Relaxed structures from a DFT study of interstitial H in CdTe (F-43m)

They can include metastable forms and reference structures, such as a clean host or a free molecule. Learned potentials proposed many of the starting structures, and made any amorphous part.

A periodic cell (Cd27HTe27, charge +1), relaxed in r2SCAN+rVV10 with forces of up to 0.11 eV/Å left:
55
Lattice="9.7754 0 -9.7754 0 9.7754 -9.7754 9.7754 9.7754 0" pbc="T T T"
H 10.585 10.793 -18.705
Te 14.688 14.684 -17.889
Te 17.894 17.881 -17.868
Te 11.639 11.634 -17.682
Te 8.143 11.386 -14.657
Te 14.653 11.425 -14.673
Te 17.917 14.662 -14.656
Te 14.675 17.924 -14.656
Te 11.379 8.117 -14.645
Te 11.441 14.689 -14.633
Cd 6.523 6.532 -13.028
Cd 9.777 9.788 -13.014
Cd 13.033 13.036 -13.001
Te 17.876 11.457 -11.451
Te 11.383 4.892 -11.412
Te 8.144 8.144 -11.406
Te 14.664 8.139 -11.411
Te 4.892 11.384 -11.41
Te 11.404 11.396 -11.401
Te 8.142 14.653 -11.409
Te 14.672 14.662 -11.408
Te 11.461 17.883 -11.434
Cd 9.778 6.548 -9.773
Cd 6.535 9.788 -9.774
Cd 13.028 9.769 -9.784
Cd 9.765 13.029 -9.785
Cd 6.48 3.273 -9.741
Cd 13.04 16.251 -9.745
Te 8.141 4.892 -8.167
Te 4.904 8.119 -8.171
Te 14.642 11.391 -8.154
Te 11.399 14.627 -8.152
Te 11.405 8.143 -8.146
Te 8.149 11.396 -8.147
Cd 6.487 0.039 -6.51
Cd 3.266 3.262 -6.511
Cd 6.518 6.512 -6.511
Cd 13.04 6.56 -6.513
Cd 9.766 9.769 -6.524
Cd 6.548 13.036 -6.52
Cd 9.806 16.251 -6.511
Cd 9.681 3.391 -6.395
Cd 3.349 9.637 -6.424
Te 4.888 4.878 -4.889
Te 8.14 8.138 -4.888
Te 11.397 11.391 -4.91
Cd 3.268 0.037 -3.294
Cd 0.033 3.273 -3.299
Cd 6.514 3.26 -3.261
Cd 3.267 6.512 -3.257
Cd 9.762 6.515 -3.264
Cd 6.487 9.776 -3.289
Cd 9.393 9.401 -0.386
Cd 3.372 3.384 -0.098
Cd 6.509 6.512 -0.013

A periodic cell (Cd27HTe27, charge -1), relaxed in r2SCAN+rVV10 with forces of up to 0.17 eV/Å left:
55
Lattice="9.7754 0 -9.7754 0 9.7754 -9.7754 9.7754 9.7754 0" pbc="T T T"
Te 14.757 14.641 -18.004
Te 11.4 11.455 -17.894
Te 17.91 17.98 -17.906
Cd 9.811 6.596 -16.301
Cd 13.049 9.85 -16.252
Cd 13.487 15.915 -15.827
Te 18.011 14.644 -14.749
H 14.622 14.858 -14.664
Te 14.643 18.227 -14.654
Te 11.41 8.196 -14.641
Te 8.184 11.442 -14.617
Te 14.658 11.492 -14.65
Te 11.296 14.657 -14.555
Cd 15.818 15.911 -13.478
Cd 9.783 3.325 -13.008
Cd 13.02 6.541 -13.014
Cd 16.263 9.85 -13.037
Cd 9.65 9.675 -12.94
Cd 12.96 13.039 -12.949
Te 7.952 7.903 -11.582
Te 11.371 4.951 -11.364
Te 14.641 8.199 -11.406
Te 11.358 11.289 -11.367
Te 17.903 11.457 -11.396
Te 8.147 14.67 -11.374
Te 11.386 17.979 -11.38
Te 4.904 11.434 -11.338
Te 14.554 14.651 -11.277
Cd 6.585 9.665 -9.882
Cd 9.761 0.076 -9.753
Cd 13.011 3.321 -9.772
Cd 16.308 6.601 -9.807
Cd 9.756 6.742 -9.762
Cd 9.769 12.992 -9.768
Cd 6.519 3.322 -9.735
Cd 3.212 6.593 -9.703
Cd 12.934 9.681 -9.652
Te 8.178 11.271 -8.183
Te 14.614 11.439 -8.184
Te 8.152 4.957 -8.146
Te 4.883 8.196 -8.117
Te 11.368 14.665 -8.145
Te 11.569 7.908 -7.962
Cd 9.883 9.671 -6.583
Cd 6.597 13.009 -6.584
Cd 6.544 0.165 -6.542
Cd 3.237 3.282 -6.504
Cd 9.747 3.326 -6.51
Cd 6.502 6.546 -6.494
Te 4.872 4.893 -4.871
Te 8.121 8.198 -4.881
Te 11.338 11.436 -4.904
Cd 3.2 0.157 -3.2
Cd 6.508 3.281 -3.232
Cd 9.717 6.598 -3.21

A periodic cell (Cd27HTe27, atomic moments summing to 0.6 μB), relaxed in r2SCAN+rVV10 with forces of up to 0.39 eV/Å left:
55
Lattice="9.7754 0 -9.7754 0 9.7754 -9.7754 9.7754 9.7754 0" pbc="T T T"
H 10.747 10.542 -18.568
Te 14.697 14.671 -17.922
Te 17.861 17.887 -17.923
Te 11.836 11.873 -17.495
Cd 16.283 13.023 -16.283
Cd 13.023 16.27 -16.301
Te 11.372 8.137 -14.695
Te 8.111 11.368 -14.683
Te 17.914 14.661 -14.675
Te 14.648 17.897 -14.679
Te 14.74 11.376 -14.585
Te 11.402 14.671 -14.629
Cd 13.017 6.54 -13.064
Cd 9.771 9.785 -13.043
Cd 13.041 13.022 -13.043
Cd 16.289 16.295 -13.037
Te 11.405 17.89 -11.465
Te 11.376 4.902 -11.443
Te 8.136 8.145 -11.413
Te 14.652 8.12 -11.411
Te 4.869 11.37 -11.441
Te 11.399 11.391 -11.414
Te 17.918 11.432 -11.409
Te 8.127 14.64 -11.423
Te 14.65 14.659 -11.413
Cd 9.772 6.537 -9.778
Cd 6.506 9.786 -9.777
Cd 13.028 9.768 -9.788
Cd 9.759 13.028 -9.791
Cd 16.262 13.034 -9.785
Cd 12.998 16.291 -9.805
Te 8.109 4.9 -8.176
Te 4.855 8.135 -8.177
Te 8.136 11.392 -8.151
Te 14.636 11.4 -8.158
Te 11.383 14.656 -8.168
Te 11.404 8.134 -8.146
Cd 9.747 16.292 -6.552
Cd 6.488 6.538 -6.534
Cd 9.762 9.768 -6.522
Cd 16.248 9.765 -6.54
Cd 13.021 13.056 -6.53
Cd 9.662 3.354 -6.444
Cd 3.351 9.737 -6.424
Te 4.877 4.884 -4.898
Te 8.139 8.12 -4.899
Te 11.393 11.401 -4.914
Cd 6.502 3.249 -3.276
Cd 9.761 6.502 -3.264
Cd 13.012 9.767 -3.304
Cd 9.767 13.035 -3.288
Cd 6.567 9.739 -3.208
Cd 3.334 3.358 -0.116
Cd 9.673 9.655 -0.101
Cd 6.509 6.5 -0.012

A periodic cell (Cd27HTe27, charge +1), relaxed in r2SCAN+rVV10 with forces of up to 0.10 eV/Å left:
55
Lattice="9.7754 0 -9.7754 0 9.7754 -9.7754 9.7754 9.7754 0" pbc="T T T"
Te 11.399 11.399 -17.963
Te 14.665 14.662 -17.955
Te 17.898 17.96 -17.969
Te 11.648 7.939 -14.906
Te 8.114 11.438 -14.76
Te 14.678 11.412 -14.687
Te 11.401 14.683 -14.685
Te 17.905 14.658 -14.673
Te 14.63 17.927 -14.689
H 10.781 9.044 -13.981
Cd 13.053 13.08 -13.103
Cd 16.248 16.308 -13.089
Cd 9.363 10.222 -12.638
Te 11.402 4.879 -11.413
Te 8.135 8.088 -11.415
Te 14.687 8.191 -11.409
Te 4.911 11.406 -11.443
Te 17.928 11.419 -11.441
Te 11.473 11.453 -11.386
Te 8.15 14.667 -11.438
Te 14.668 14.656 -11.437
Te 11.406 17.931 -11.441
Cd 6.535 3.28 -9.812
Cd 9.822 6.528 -9.759
Cd 6.526 9.788 -9.801
Cd 9.789 13.096 -9.774
Cd 13.035 16.31 -9.839
Cd 13.042 9.769 -9.742
Te 8.162 4.883 -8.178
Te 4.933 8.107 -8.215
Te 8.156 11.416 -8.191
Te 14.669 11.436 -8.178
Te 11.426 14.697 -8.16
Te 11.399 8.161 -8.14
Cd 3.4 9.868 -6.678
Cd 9.825 3.302 -6.558
Cd 13.038 6.516 -6.553
Cd 6.523 13.048 -6.559
Cd 9.646 16.25 -6.62
Cd 6.568 6.534 -6.543
Cd 9.769 9.822 -6.529
Cd 16.234 9.766 -6.548
Cd 13.037 13.05 -6.539
Te 4.901 4.905 -4.937
Te 8.156 8.16 -4.915
Te 11.41 11.425 -4.915
Cd 3.25 0.036 -3.278
Cd 0.011 3.276 -3.287
Cd 6.508 3.299 -3.297
Cd 9.77 6.546 -3.28
Cd 6.543 9.799 -3.292
Cd 3.374 6.448 -3.151
Cd 9.778 9.792 -0.054
Cd 3.28 3.255 -0.028
Cd 6.52 6.522 -0.028

A periodic cell (Cd27HTe27, charge +1), relaxed in r2SCAN+rVV10 with forces of up to 0.33 eV/Å left:
55
Lattice="9.7754 0 -9.7754 0 9.7754 -9.7754 9.7754 9.7754 0" pbc="T T T"
Te 11.416 11.409 -17.951
Te 17.949 17.897 -17.957
Te 14.673 14.678 -17.947
Cd 9.796 6.542 -16.294
Cd 6.59 9.76 -16.295
Cd 16.285 13.058 -16.314
Te 11.428 8.164 -14.713
Te 8.183 11.411 -14.705
Te 14.671 11.411 -14.7
Te 11.415 14.663 -14.696
Te 17.925 14.668 -14.7
Te 14.683 17.92 -14.709
Cd 13.005 6.542 -13.073
Cd 9.787 9.775 -13.077
Cd 6.583 13.026 -13.058
Cd 13.059 13.059 -13.074
Cd 16.3 16.304 -13.064
Cd 3.404 9.74 -12.97
Cd 9.629 3.353 -12.901
Te 14.673 8.119 -11.459
Te 11.418 11.406 -11.473
Te 11.408 17.938 -11.451
Te 11.422 4.892 -11.422
Te 8.161 8.143 -11.448
Te 4.932 11.446 -11.402
Te 17.878 11.359 -11.387
Te 8.161 14.69 -11.443
Te 14.67 14.669 -11.432
Cd 13.009 9.757 -9.876
Cd 9.78 13.022 -9.867
Cd 6.526 3.287 -9.803
Cd 13.041 3.28 -9.778
Cd 9.777 6.532 -9.807
Cd 0.025 9.785 -9.783
Cd 6.536 9.76 -9.811
Cd 13.04 16.325 -9.828
Te 8.148 4.896 -8.174
Te 4.898 8.137 -8.181
Te 11.432 8.138 -8.191
Te 14.719 11.302 -8.232
Te 8.127 11.445 -8.211
Te 11.373 14.675 -8.222
Cd 3.685 3.605 -6.965
Cd 9.707 9.742 -6.691
Cd 9.795 3.286 -6.562
Cd 3.289 9.8 -6.566
Cd 13.041 6.519 -6.536
Cd 6.553 6.561 -6.541
H 12.04 12.486 -5.448
Te 4.937 4.907 -4.88
Te 8.178 8.175 -4.914
Te 11.185 11.231 -4.679
Cd 9.799 6.525 -3.303
Cd 6.498 9.785 -3.303
Cd 6.522 6.532 -0.026

A periodic cell (Cd27HTe27, charge -1), relaxed in r2SCAN+rVV10 with forces of up to 0.16 eV/Å left:
55
Lattice="9.7754 0 -9.7754 0 9.7754 -9.7754 9.7754 9.7754 0" pbc="T T T"
Cd 13.024 12.976 -19.469
Cd 19.541 19.523 -19.523
Te 11.37 11.361 -17.859
Te 14.647 14.644 -17.886
Te 17.911 17.893 -17.873
Cd 9.786 6.524 -16.236
Cd 13.002 9.742 -16.224
Cd 16.261 13.023 -16.248
Cd 13.032 16.235 -16.178
Te 8.076 11.411 -14.769
Te 11.389 8.117 -14.582
Te 14.651 11.367 -14.61
Te 11.359 14.564 -14.645
Te 17.923 14.623 -14.628
Te 14.679 17.896 -14.631
Cd 9.684 9.836 -13.059
Cd 3.26 9.732 -12.984
Cd 13.029 13.033 -12.983
Cd 19.528 12.975 -12.995
Cd 9.772 16.247 -13.024
Cd 16.265 16.227 -12.999
Te 11.457 4.75 -11.42
Te 14.769 8.041 -11.438
Te 8.014 8.209 -11.43
Te 4.88 11.379 -11.365
Te 11.31 11.457 -11.418
Te 8.122 14.601 -11.402
Te 11.389 17.863 -11.372
Te 17.895 11.387 -11.335
Te 14.675 14.597 -11.338
H 11.516 8.159 -11.229
Cd 10.302 7.069 -10.317
Cd 12.658 9.367 -10.06
Cd 3.269 6.488 -9.738
Cd 6.466 9.784 -9.668
Cd 9.754 13.056 -9.716
Cd 6.554 16.251 -9.738
Cd 6.493 3.213 -9.571
Te 8.252 5.008 -8.367
Te 14.46 11.189 -8.359
Te 4.869 8.098 -8.068
Te 8.143 11.387 -8.08
Te 11.405 14.637 -8.087
Te 11.319 8.077 -7.877
Cd 9.649 3.352 -6.627
Cd 6.6 6.381 -6.59
Cd 16.165 9.818 -6.604
Cd 13.089 12.9 -6.597
Cd 9.72 9.785 -6.367
Te 4.883 4.811 -4.965
Te 8.093 8.064 -4.853
Te 11.432 11.387 -4.836
Cd 6.487 3.227 -3.282
Cd 3.298 6.439 -3.245
Cd 6.556 9.763 -3.223

A periodic cell (Cd27HTe27, charge -1), relaxed in r2SCAN+rVV10:
55
Lattice="9.7754 0 -9.7754 0 9.7754 -9.7754 9.7754 9.7754 0" pbc="T T T"
Te 11.413 11.519 -17.907
Te 14.642 14.633 -17.921
Te 17.708 17.907 -17.904
Cd 13.035 9.887 -16.277
Cd 16.331 13.1 -16.232
Te 11.389 8.226 -14.659
Te 8.089 11.43 -14.698
Te 11.402 14.637 -14.683
Te 18.016 14.736 -14.707
Te 14.646 17.904 -14.67
Te 14.723 11.431 -14.612
Cd 12.989 6.571 -13.056
Cd 9.714 9.813 -13.051
Cd 16.291 16.232 -13.063
Cd 19.395 12.988 -12.979
Cd 13.083 13.085 -13.01
Cd 16.406 9.9 -12.923
Te 11.435 17.887 -11.589
Te 11.354 4.903 -11.464
Te 14.642 8.187 -11.453
Te 4.851 11.43 -11.453
Te 11.384 11.415 -11.451
Te 8.103 8.152 -11.435
Te 8.104 14.681 -11.44
Te 14.662 14.698 -11.351
Te 18.139 11.24 -11.195
Cd 16.363 12.97 -9.913
Cd 13.004 3.321 -9.831
Cd 9.748 6.534 -9.804
Cd 16.197 6.511 -9.816
Cd 6.483 9.808 -9.817
Cd 13.004 9.794 -9.798
Cd 9.71 13.006 -9.833
Cd 3.135 6.613 -9.721
Cd 0.587 9.146 -9.187
Te 8.086 4.908 -8.192
H 1.527 7.943 -8.169
Te 11.384 8.143 -8.167
Te 4.853 8.212 -8.165
Te 8.096 11.412 -8.16
Te 14.632 11.446 -8.207
Te 11.363 14.576 -8.209
Cd 0.125 6.699 -6.716
Cd 6.486 6.581 -6.565
Cd 9.714 3.321 -6.542
Cd 13.019 6.523 -6.533
Cd 9.756 9.794 -6.544
Cd 16.183 9.829 -6.524
Cd 12.998 13.032 -6.546
Te 4.833 4.931 -4.942
Te 8.102 8.182 -4.907
Te 11.342 11.444 -4.909
Cd 13.02 9.826 -3.351
Cd 6.463 3.317 -3.308
Cd 9.734 6.511 -3.343

A periodic cell (Cd27HTe27, atomic moments summing to 0.6 μB), relaxed in r2SCAN+rVV10 with forces of up to 0.31 eV/Å left:
55
Lattice="9.7754 0 -9.7754 0 9.7754 -9.7754 9.7754 9.7754 0" pbc="T T T"
Te 11.383 11.44 -17.951
Te 14.659 14.691 -17.938
Te 17.929 17.956 -17.936
Cd 16.294 13.096 -16.288
Te 11.832 7.777 -15.101
Te 14.669 11.443 -14.669
Te 8.125 11.469 -14.69
Te 11.41 14.699 -14.69
Te 17.928 14.707 -14.666
Te 14.666 17.954 -14.683
H 10.568 8.765 -13.888
Cd 13.03 13.092 -13.053
Cd 6.52 6.582 -13.04
Cd 6.519 13.051 -13.016
Cd 9.627 9.936 -12.901
Te 11.387 4.934 -11.429
Te 8.088 8.178 -11.357
Te 14.667 8.183 -11.429
Te 4.866 11.435 -11.4
Te 17.936 11.419 -11.443
Te 11.422 11.465 -11.407
Te 8.13 14.703 -11.416
Te 14.685 14.68 -11.435
Te 11.413 17.932 -11.436
Cd 6.532 3.279 -9.808
Cd 13.01 3.317 -9.792
Cd 9.768 6.579 -9.783
Cd 16.285 6.573 -9.779
Cd 6.48 9.811 -9.76
Cd 13.024 9.817 -9.799
Cd 9.729 13.043 -9.806
Cd 13.033 16.3 -9.813
Te 8.157 4.898 -8.184
Te 4.902 8.128 -8.195
Te 11.408 8.181 -8.162
Te 14.683 11.41 -8.183
Te 11.416 14.608 -8.233
Te 8.118 11.431 -8.146
Cd 3.36 9.895 -6.641
Cd 13.051 13.05 -6.557
Cd 9.744 16.221 -6.645
Cd 6.527 0.045 -6.518
Cd 9.777 3.31 -6.526
Cd 6.528 6.529 -6.548
Cd 13.043 6.565 -6.538
Cd 9.771 9.819 -6.539
Te 4.947 4.838 -4.93
Te 8.146 8.157 -4.924
Te 11.413 11.426 -4.917
Cd 3.265 0.043 -3.274
Cd 0.018 3.291 -3.291
Cd 9.769 6.548 -3.28
Cd 6.532 9.801 -3.294
Cd 3.377 6.444 -3.234
Cd 9.787 9.796 -0.036

A periodic cell (Cd27HTe27, charge +1), relaxed in r2SCAN+rVV10 with forces of up to 0.19 eV/Å left:
55
Lattice="9.7754 0 -9.7754 0 9.7754 -9.7754 9.7754 9.7754 0" pbc="T T T"
Te 11.392 11.419 -17.92
Te 14.654 14.686 -17.945
Te 17.92 17.935 -17.934
Cd 13.015 9.8 -16.3
Cd 16.267 13.103 -16.285
Cd 19.495 16.319 -16.267
Te 11.397 8.145 -14.685
Te 8.157 11.37 -14.696
Te 14.637 11.434 -14.696
Te 11.403 14.671 -14.684
Te 17.919 14.654 -14.654
Te 14.647 17.919 -14.667
Cd 16.269 9.852 -13.055
Cd 6.438 12.857 -13.086
Cd 13.055 13.093 -13.053
Cd 16.272 16.294 -13.053
Cd 9.776 3.26 -13.029
Cd 12.991 6.528 -13.034
Cd 9.735 9.728 -13.047
Te 7.915 14.888 -11.613
Te 14.599 8.217 -11.464
Te 11.401 11.391 -11.484
Te 11.392 4.885 -11.409
Te 8.135 8.107 -11.411
Te 4.852 11.366 -11.359
Te 17.908 11.414 -11.41
Te 14.671 14.658 -11.401
Te 11.402 17.938 -11.375
H 8.944 14.187 -10.456
Cd 9.763 0.048 -9.774
Cd 6.517 3.262 -9.765
Cd 13.011 3.289 -9.767
Cd 3.298 6.546 -9.806
Cd 9.781 6.52 -9.766
Cd 6.514 9.723 -9.793
Cd 13.015 9.812 -9.773
Cd 16.154 6.691 -9.733
Cd 10.165 12.669 -9.386
Te 8.137 4.888 -8.151
Te 11.384 8.169 -8.153
Te 4.875 8.144 -8.126
Te 8.079 11.383 -8.128
Te 14.641 11.421 -8.141
Te 11.451 14.73 -8.091
Cd 3.307 3.299 -6.457
Cd 9.764 3.285 -6.525
Cd 6.529 6.53 -6.53
Cd 13.024 6.55 -6.538
Cd 9.771 9.797 -6.5
Cd 16.26 9.776 -6.533
Te 8.109 8.187 -4.899
Te 11.409 11.418 -4.893
Te 4.932 4.915 -4.833
Cd 9.867 6.65 -3.358
Cd 13.019 9.78 -3.266

A periodic cell (Cd27HTe27, charge +1), relaxed in r2SCAN+rVV10 with forces of up to 0.20 eV/Å left:
55
Lattice="9.7754 0 -9.7754 0 9.7754 -9.7754 9.7754 9.7754 0" pbc="T T T"
H 17.415 17.335 -19.046
Te 11.487 11.476 -17.852
Te 14.63 14.608 -17.808
Te 18.167 18.147 -17.754
Te 11.396 8.157 -14.692
Te 8.145 11.371 -14.707
Te 17.926 14.636 -14.664
Te 14.647 17.889 -14.673
Te 14.673 11.389 -14.618
Te 11.373 14.67 -14.619
Cd 9.748 9.762 -13.042
Cd 13.023 13.045 -13.026
Cd 16.298 16.285 -13.047
Te 11.42 4.882 -11.419
Te 8.133 8.124 -11.423
Te 14.619 8.172 -11.443
Te 4.891 11.399 -11.42
Te 11.38 11.385 -11.437
Te 17.942 11.409 -11.405
Te 8.155 14.616 -11.44
Te 14.667 14.654 -11.422
Te 11.418 17.92 -11.399
Cd 6.531 3.28 -9.795
Cd 3.279 6.514 -9.79
Cd 9.757 6.498 -9.808
Cd 6.494 9.752 -9.801
Cd 12.963 9.765 -9.773
Cd 9.754 12.981 -9.774
Te 8.143 4.878 -8.157
Te 4.884 8.128 -8.155
Te 11.363 8.118 -8.164
Te 8.127 11.355 -8.165
Te 14.623 11.412 -8.22
Te 11.414 14.615 -8.205
Cd 9.767 3.302 -6.503
Cd 0.098 6.39 -6.479
Cd 6.504 6.501 -6.536
Cd 12.953 6.545 -6.491
Cd 3.315 9.777 -6.505
Cd 9.766 9.771 -6.521
Cd 16.142 9.858 -6.493
Cd 6.564 12.959 -6.482
Cd 13.018 13.018 -6.529
Te 4.877 4.861 -4.912
Te 8.126 8.127 -4.913
Te 11.405 11.374 -4.903
Cd 3.268 0.001 -3.267
Cd 6.515 3.226 -3.309
Cd 0.032 3.254 -3.272
Cd 3.24 6.511 -3.312
Cd 9.76 6.582 -3.255
Cd 6.572 9.775 -3.258
Cd 6.102 6.119 -0.32
Cd 0.187 0.186 -0.057
Cd 3.283 3.279 -0.018

A periodic cell (Cd27HTe27, atomic moments summing to 0.5 μB), relaxed in r2SCAN+rVV10:
55
Lattice="9.7754 0 -9.7754 0 9.7754 -9.7754 9.7754 9.7754 0" pbc="T T T"
Te 18.117 17.813 -18.121
Te 11.433 11.432 -17.914
Te 14.663 14.691 -17.885
H 17.138 18.012 -16.268
Cd 6.398 9.795 -15.99
Te 11.401 8.13 -14.69
Te 14.669 11.387 -14.667
Te 17.917 14.71 -14.725
Te 8.172 11.455 -14.613
Te 11.396 14.619 -14.649
Te 14.486 17.891 -14.508
Cd 19.528 13.098 -13.082
Cd 16.269 16.292 -13.063
Cd 13.027 6.522 -13.039
Cd 9.781 9.77 -13.047
Cd 13.045 13.02 -13.021
Cd 9.771 16.265 -13.036
Te 11.39 4.893 -11.412
Te 8.118 8.144 -11.435
Te 14.675 8.118 -11.406
Te 11.436 11.35 -11.4
Te 4.849 11.412 -11.395
Te 17.928 11.429 -11.443
Te 8.167 14.613 -11.396
Te 14.703 14.606 -11.4
Te 11.382 17.858 -11.37
Cd 13.051 3.32 -9.764
Cd 9.752 6.542 -9.804
Cd 6.492 9.777 -9.798
Cd 9.796 12.983 -9.78
Cd 6.52 16.245 -9.794
Cd 13.079 16.255 -9.792
Cd 6.537 3.216 -9.736
Cd 13.057 9.742 -9.749
Te 8.138 4.896 -8.157
Te 4.884 8.131 -8.155
Te 8.126 11.383 -8.158
Te 11.485 14.562 -8.178
Te 11.38 8.13 -8.146
Te 14.734 11.299 -8.097
Cd 9.879 16.235 -6.594
Cd 9.762 3.275 -6.54
Cd 6.514 6.525 -6.511
Cd 12.986 6.524 -6.489
Cd 3.261 9.771 -6.521
Cd 9.757 9.777 -6.52
Cd 6.519 13.03 -6.518
Cd 13.088 12.964 -6.513
Te 4.879 4.876 -4.894
Te 8.149 8.128 -4.879
Te 11.372 11.409 -4.892
Cd 6.521 9.771 -3.252
Cd 6.49 3.282 -3.229
Cd 12.905 9.807 -3.167
Cd 0.088 0.105 -0.081

A periodic cell (Cd27HTe27, atomic moments summing to 0.5 μB), relaxed in r2SCAN+rVV10 with forces of up to 0.16 eV/Å left:
55
Lattice="9.7754 0 -9.7754 0 9.7754 -9.7754 9.7754 9.7754 0" pbc="T T T"
Te 14.646 14.608 -17.976
Te 11.402 11.414 -17.906
Te 17.906 17.89 -17.932
Cd 13.031 9.786 -16.286
Cd 13.072 16.287 -16.323
Te 11.4 8.138 -14.667
Te 8.168 11.419 -14.668
Te 14.667 11.4 -14.663
Te 17.901 14.649 -14.693
Te 11.425 14.693 -14.66
Te 14.791 17.88 -14.734
Cd 9.746 3.313 -13.013
Cd 6.557 6.492 -13.002
Cd 13.035 6.532 -13.03
Cd 9.781 9.784 -13.037
Cd 13.037 13.046 -13.046
Cd 9.788 16.309 -13.007
Te 4.804 11.305 -11.514
Te 11.4 4.903 -11.397
Te 8.156 8.146 -11.401
Te 14.676 8.146 -11.411
Te 11.409 11.407 -11.414
Te 17.917 11.416 -11.395
Te 8.12 14.629 -11.439
Te 14.65 14.669 -11.404
Te 11.352 17.905 -11.304
Cd 6.512 3.287 -9.773
Cd 6.471 9.785 -9.818
Cd 13.051 9.795 -9.792
Cd 9.756 13.035 -9.793
Cd 9.742 0.033 -9.727
Cd 3.27 6.525 -9.741
Cd 9.793 6.551 -9.747
Te 8.123 11.377 -8.185
Te 11.385 14.652 -8.164
Te 8.149 4.899 -8.145
Te 4.896 8.146 -8.129
Te 11.435 8.166 -8.137
Te 14.659 11.42 -8.15
Cd 6.577 0.06 -6.569
Cd 3.276 3.314 -6.529
Cd 9.794 3.307 -6.506
Cd 0.002 6.521 -6.518
Cd 6.552 6.551 -6.497
Cd 9.793 9.815 -6.522
Cd 6.508 13.022 -6.549
Te 4.9 4.908 -4.889
Te 8.182 8.165 -4.877
Te 11.36 11.506 -4.918
H 12.325 8.309 -4.654
Cd 6.476 3.226 -3.27
Cd 12.863 9.708 -3.341
Cd 6.533 9.792 -3.258
Cd 3.251 3.208 -0.061
Cd 6.511 6.493 -0.018

A periodic cell (Cd27HTe27, charge -1), relaxed in r2SCAN+rVV10 with forces of up to 0.13 eV/Å left:
55
Lattice="9.7754 0 -9.7754 0 9.7754 -9.7754 9.7754 9.7754 0" pbc="T T T"
Te 11.346 11.463 -17.948
Te 14.627 14.758 -17.949
Te 17.994 17.881 -17.881
Cd 6.589 9.774 -16.287
Cd 9.787 13.051 -16.219
Cd 9.808 6.503 -16.106
Te 11.585 8.28 -14.905
Te 17.786 14.486 -14.864
Te 8.189 11.378 -14.611
Te 11.455 14.659 -14.625
Te 14.712 17.927 -14.638
Te 14.646 11.355 -14.419
Cd 12.951 6.616 -13.146
Cd 9.92 9.649 -13.142
Cd 19.491 13.076 -13.132
Cd 16.36 16.184 -13.123
Cd 3.319 9.806 -13.005
Cd 6.54 13.022 -13
Cd 9.804 16.273 -12.999
Cd 13.018 13.048 -12.915
Te 11.397 4.888 -11.513
Te 8.201 8.076 -11.516
Te 14.674 8.074 -11.416
Te 11.394 11.338 -11.39
Te 4.924 11.403 -11.355
Te 17.989 11.394 -11.39
Te 8.184 14.635 -11.369
Te 14.71 14.664 -11.371
Te 11.454 17.905 -11.4
Cd 6.571 3.251 -9.764
Cd 13.009 3.329 -9.79
Cd 9.806 6.499 -9.822
Cd 0.038 9.742 -9.759
Cd 6.613 9.707 -9.82
Cd 13.094 9.762 -9.788
Cd 6.568 16.323 -9.753
Cd 3.261 6.489 -9.744
Cd 9.853 13.024 -9.747
Te 5.005 8.027 -8.191
Te 11.431 8.115 -8.176
Te 8.281 11.313 -8.197
Te 8.198 4.876 -8.131
Te 14.709 11.38 -8.14
Te 11.419 14.658 -8.093
H 5.087 11.521 -8.011
Cd 3.926 10.388 -7.121
Cd 6.238 12.717 -6.77
Cd 3.317 3.265 -6.51
Cd 6.581 6.487 -6.46
Cd 13.052 6.573 -6.482
Cd 9.862 9.762 -6.51
Te 8.208 8.135 -4.867
Te 11.451 11.399 -4.874
Te 4.916 4.878 -4.848
Cd 6.584 9.727 -3.179

A periodic cell (Cd27HTe27, charge +1), relaxed in r2SCAN+rVV10 with forces of up to 0.21 eV/Å left:
55
Lattice="9.7754 0 -9.7754 0 9.7754 -9.7754 9.7754 9.7754 0" pbc="T T T"
Te 11.39 11.428 -17.958
Te 17.921 17.95 -17.972
Te 14.664 14.685 -17.941
Cd 16.287 13.062 -16.321
Te 11.646 7.888 -14.929
Te 8.116 11.451 -14.758
Te 14.674 11.423 -14.675
Te 11.406 14.703 -14.682
Te 17.913 14.663 -14.675
Te 14.646 17.95 -14.683
H 10.678 8.859 -13.948
Cd 13.056 13.105 -13.09
Cd 16.269 16.324 -13.093
Cd 9.389 10.213 -12.66
Te 11.395 4.89 -11.416
Te 8.12 8.118 -11.397
Te 14.691 8.175 -11.427
Te 4.896 11.426 -11.423
Te 17.936 11.419 -11.443
Te 11.484 11.452 -11.392
Te 8.153 14.67 -11.434
Te 14.686 14.678 -11.436
Te 11.411 17.936 -11.44
Cd 6.543 3.281 -9.819
Cd 13.046 3.29 -9.788
Cd 9.818 6.547 -9.764
Cd 6.502 9.805 -9.78
Cd 13.06 9.761 -9.759
Cd 9.77 13.064 -9.791
Cd 13.038 16.312 -9.837
Te 8.155 4.9 -8.188
Te 4.9 8.129 -8.193
Te 8.142 11.422 -8.174
Te 14.688 11.422 -8.19
Te 11.44 14.652 -8.195
Te 11.406 8.173 -8.145
Cd 9.669 16.198 -6.66
Cd 9.814 3.331 -6.552
Cd 16.264 9.764 -6.558
Cd 3.361 9.893 -6.647
Cd 6.55 6.542 -6.55
Cd 13.044 6.547 -6.539
Cd 9.767 9.82 -6.532
Cd 13.044 13.023 -6.55
Te 4.912 4.876 -4.949
Te 8.153 8.159 -4.921
Te 11.412 11.417 -4.915
Cd 3.259 0.045 -3.268
Cd 0.018 3.274 -3.293
Cd 6.512 3.291 -3.278
Cd 9.768 6.555 -3.276
Cd 6.547 9.801 -3.296
Cd 3.385 6.42 -3.173
Cd 9.792 9.8 -0.051
Cd 6.522 6.529 -0.025
